First-principles data

Measurements on C14H20CuF12N2O2 (P2/c) find a volume of 10.31 Å³/atom (295 K, diffraction).
Task: estimate the SevenNet-0+D3(BJ) (machine-learned potential) result for C14H20CuF12N2O2 in P2/c.
Answer: mean atomic volume 9 Å³/atom

Q: What does LDA give for Hf2VSi2 in P4/mbm?
A: The mean atomic volume is 16 Å³/atom.